Calculations on rhombohedral Ni3WO6 (R3) with r²SCAN+U yield a magnetic moment of 0.00 μB/atom.

Calculations on rhombohedral KZr3F13 (R-3m) with r²SCAN+rVV10 yield a magnetic moment of 0.00 μB/atom.

Calculations on triclinic ZnV7O12 (P1) with r²SCAN+U yield a volume of 9.8 Å³/atom.

With r²SCAN, we obtain for cubic TaNb3Mn8AlSn3 (Pm-3m) a density of 8.24 g/cm³, an energy above competing phases of 21 meV/atom, a cohesive energy of 4.29 eV/atom and a states at Fermi level of 0.48 per eV per atom.

With r²SCAN+rVV10, we obtain for tetragonal CrMnAsF (P4/nmm) a formation energy of -1.21 eV/atom.

Calculations on trigonal Zr2TiCo3NiSn3 (P3m1) with GGA-PBEsol (remark: the magnetic order is undecided) yield a largest atomic moment of 0.70 μB, a magnetisation of 0.07 T, a size of the spin polarisation at Fermi level of 100 % and a lead of parallel spins over the best other order of 3 meV per magnetic atom.

Calculations on Ti4Te5 (C2/m) with r²SCAN+rVV10 (remark: the magnetic order is undecided) yield a largest atomic moment of 1.09 μB, a magnetisation of 0.10 T, a size of the spin polarisation at Fermi level of 52 % and a lead of parallel spins over the best other order of -9 meV per magnetic atom.

With r²SCAN+rVV10, we obtain for rhombohedral GeSe (no spin) a volume of 22.9 Å³/atom. When GeSe (Pnma) is measured, the volume is 22.57 Å³/atom (diffraction).

Calculations on orthorhombic Mg2HfSe4(201) (Cmmm) with r²SCAN+rVV10 yield a surface energy of 0.53 J/m2.

With r²SCAN+U, we obtain for tetragonal MnV2F6 (P4_2/mnm) a formation energy of -2.98 eV/atom.

With r²SCAN, we obtain for BaY2Mg2C3 (P4mm) a density of 3.51 g/cm³, an energy above competing phases of 156 meV/atom, a cohesive energy of 4.74 eV/atom and a states at Fermi level of 0.54 per eV per atom.

Calculations on monoclinic Si3PCl (C2/m) with HSE yield a calculated least direct gap of 1.52 eV.

With r²SCAN+rVV10, we obtain for Ag2AlIO6 (R3) a bulk modulus of 120 GPa.

With r²SCAN+rVV10, we obtain for the (001) surface of WTe2 (Pmn21) a surface energy of 0.18 J/m2.

With r²SCAN+rVV10, we obtain for CrAs (P63/mmc) a volume of 16.5 Å³/atom. Measurements on CrAs (Pnma) find a volume of 15.57 Å³/atom (diffraction).

With r²SCAN, we obtain for Y4Fe6NiSi9 (C2) a formation energy of -0.57 eV/atom.

Calculations on the (102) surface of Hf7Ta7O12H10 (P-4m2) with r²SCAN+rVV10 yield a surface energy of 2.07 J/m2.

With r²SCAN+rVV10, we obtain for triclinic HfO(CO3) (P-1) a density of 6.64 g/cm³, an energy above competing phases of 216 meV/atom and a cohesive energy of 6.71 eV/atom.

Calculations on hexagonal Ba3TiN3 (P6_3/m) with r²SCAN (remark: the magnetic order is undecided) yield a largest atomic moment of 0.14 μB, a magnetisation of 0.03 T and a size of the spin polarisation at Fermi level of 31 %.

Calculations on orthorhombic Sr2PbTe3 (Immm) with r²SCAN+rVV10 yield a density of 5.85 g/cm³, an energy above competing phases of 14 meV/atom and a cohesive energy of 3.93 eV/atom.

Calculations on monoclinic Ag2Nb2S5 (P2_1/m) with r²SCAN+rVV10 yield a formation energy of -0.85 eV/atom.

Calculations on monoclinic Sn2VO5 (Cc) with r²SCAN+U+rVV10 yield a formation energy of -1.95 eV/atom.

With r²SCAN+U, we obtain for rhombohedral AlCr4O12 (R3c) a magnetic moment of 0.00 μB/atom.

Calculations on monoclinic Hf3P2S3 (C2/m) with r²SCAN+rVV10 (remark: the magnetic order is undecided) yield a largest atomic moment of 0.13 μB, a magnetisation of 0.05 T and a size of the spin polarisation at Fermi level of 2 %.